DFT results

- molybdenum(IV) selenide (MoSe2) (R-3m): GFN1-xTB (tight binding) (remark: doubtful: it relaxed to a cell whose proportions differ from the given one's by over 8%; without LO-TO splitting) top optical phonon 258 cm-1; vs expt.: MoSe2 (2H, P63/mmc): highest zone-centre phonon = 353 cm⁻¹ (few layers, film, 2 layers, 300 K, confocal Raman)
- KBrF2 (P6_3/mmc), constrained to the RbBrF2 lattice: r2SCAN (remark: without LO-TO splitting) top optical phonon 491 cm-1
- Cd3SbClI2 (Pm): MACE-MPA-0 (machine-learned potential) (remark: without LO-TO splitting) top optical phonon 168 cm-1
- CuTlO2 (R-3m): HSE06 (remark: without LO-TO splitting) top optical phonon 628 cm-1
- Ca5VO6 (C2/m): MACE-MPA-0 (machine-learned potential) (remark: not the ground state; without LO-TO splitting) top optical phonon 434 cm-1
- Sc2ZrIn (P4/mmm): PBEsol (remark: without LO-TO splitting) top optical phonon 213 cm-1
- TiNbRu3Ga (Amm2): PET-OMat-S (machine-learned potential) (remark: without LO-TO splitting) top optical phonon 265 cm-1
- Ca2IrPt3 (R-3m): r2SCAN (remark: without LO-TO splitting) top optical phonon 224 cm-1
- Gd3RbTl2S6 (C2/m): HSE06 (remark: without LO-TO splitting) top optical phonon 265 cm-1
- Lu4Ir2AgAuC2 (I4/mmm), shear strain of +3.38% between the [100] and [001] directions: PBEsol (remark: without LO-TO splitting) top optical phonon 1005 cm-1
- ordered Ga0.6Al0.4P0.4Sb0.6 (R3m), shear strain of +4.5% between the [11-20] and [1-100] directions: r2SCAN (remark: without LO-TO splitting) top optical phonon 424 cm-1
- InAlPAs (P-4m2): r2SCAN (remark: without LO-TO splitting) top optical phonon 411 cm-1
- Pt3IrSi2 (Cm): PBEsol (remark: doubtful: it relaxed to a cell whose proportions differ from the given one's by over 8%; without LO-TO splitting) top optical phonon 394 cm-1
- BiTeBr (P63mc): rev-vdW-DF2 (remark: without LO-TO splitting) top optical phonon 162 cm-1; vs expt.: BiTeBr (ambient-pressure layered phase, BiTeI type, P3m1): highest zone-centre phonon = 152 cm⁻¹ (single crystal, 300 K, Raman spectroscopy)
- KNaBa2Br6 (R3), +1.5% biaxial strain in the (0001) plane, other dimensions held: r2SCAN (remark: without LO-TO splitting) top optical phonon 127 cm-1
- ordered ZnS0.4Se0.2Te0.4 (Cm), ε_biax = +2% in the (001) plane, all other strains zero: Stillinger-Weber (force field) (remark: without LO-TO splitting) top optical phonon 414 cm-1
- SrAgIn (Imm2), -0.75% biaxial strain in the (001) plane: PET-OMAD-S (machine-learned potential) (remark: without LO-TO splitting) top optical phonon 141 cm-1
- ordered ZnGe0.5Si0.5N2 (I-42m), uniaxial strain ε = -1% along [001]: PBEsol (remark: without LO-TO splitting) top optical phonon 781 cm-1
- blue gold (AuIn2), uniaxial [111] strain of +1.6%, laterally clamped: PBEsol (remark: without LO-TO splitting) top optical phonon 116 cm-1
- La6InAgZn4 (I4/mmm), uniaxial strain ε = -2.4% along [001]: PET-OMat-S (machine-learned potential) (remark: without LO-TO splitting) top optical phonon 130 cm-1
- AcKSe2 (R-3m), (0001) biaxial strain, ε = -3%: r2SCAN (remark: without LO-TO splitting) top optical phonon 157 cm-1
- ScNbP2 (R-3m), constrained to the ScZrP2 lattice: MACE-MPA-0 (machine-learned potential) (remark: without LO-TO splitting) top optical phonon 318 cm-1
- In2GaAl3P6 (P-4m2): PET-OMAD-S+D3(BJ) (machine-learned potential) (remark: without LO-TO splitting) top optical phonon 457 cm-1
- V3Mo5 (P4/mmm), (001) biaxial strain, ε = -1%: r2SCAN (remark: without LO-TO splitting) top optical phonon 309 cm-1